DFT results

crystal & space group & system & observed & method & remark & electron affinity [eV] \\
\hline
Sr2ZrTiO6 & I4/m & (100) surface, 11.2 Å film & - & vdW-DF & - & 2.9 \\
trigonal Ga$_{5}$AlN$_{6}$(10-10) & P31m & 9.5 Å thick film & - & vdW-DF-C09 & - & 3.9 \\
trigonal ScGaN$_{2}$(11-20) & P3m1 & 8.5 Å thick film & - & PBE & - & 2.6 \\
Mo$_{3}$S$_{4}$Se$_{2}$ & - & 2D sheet & - & r2SCAN+D3(BJ)-ATM & doubtful & 4.5 \\
alpha-GeSe & Pnma & sheet, 4 layers & GeSe (Pnma): electron affinity 4.27 eV (ionisation energy less the band gap) & LDA & - & 4.1 \\
PtSe$_{2}$ (platinum(IV) selenide) & - & V$_{Se}^{0}$ in a sheet, cell size N$_{atoms}$ = 36 & - & HSE06 & doubtful & 4.7 \\
trigonal Ga$_{2}$AsSb(11-20) & P3m1 & 6.2 Å thick film & - & r2SCAN & - & 4.5 \\
trigonal In$_{2}$AlP$_{2}$As(11-20) & P3m1 & 6.2 Å thick film & - & PBEsol+D3 & - & 4.6 \\